Computed values

According to DFT (r2SCAN), Rb2PtC2 in #164 (cell parameters taken from K2PtC2) has a mean nearest-neighbor separation of 2.099 Å and a mean bond length between the Rb site and its 3 nearest neighbours of 3.002 Å.
According to Tersoff (force field), Si in C2/m (+3.6% uniaxial strain along [100]) has a volume per atom of 21.3 Å³/atom. Experiment gives unstrained Si (Fd-3m) a volume of 20.02 Å³/atom (298 K, diffraction).